Benchmark for K4CdP2 (R-3m)

Lattice constant a: calculated: DFT-LDA 5.512 Å; DFT (PBE) 5.723 Å; DFT (PBEsol) 5.63 Å; r2SCAN meta-GGA 5.682 Å | experiment: 5.681 Å (single crystal, single-crystal X-ray diffraction)
Highest zone-center phonon (calculated without LO-TO splitting): calculated: DFT (PBE) 327.4 cm⁻¹; DFT (PBEsol) 344.4 cm⁻¹; PET-OMAD-S (machine-learned potential) 345.4 cm⁻¹; DFT-LDA 355.2 cm⁻¹; r2SCAN meta-GGA 344.4 cm⁻¹; PET-OMat-S (machine-learned potential) 324.7 cm⁻¹; SevenNet-l3i5 (machine-learned potential) 303.4 cm⁻¹; r2SCAN+rVV10 349 cm⁻¹ | experiment: 355 cm⁻¹ (powder, far-infrared absorption)
Lattice constant c: calculated: DFT-LDA 26.48 Å; r2SCAN meta-GGA 27.1 Å; DFT (PBE) 27.31 Å; DFT (PBEsol) 26.87 Å | experiment: 26.984 Å (single crystal, single-crystal X-ray diffraction)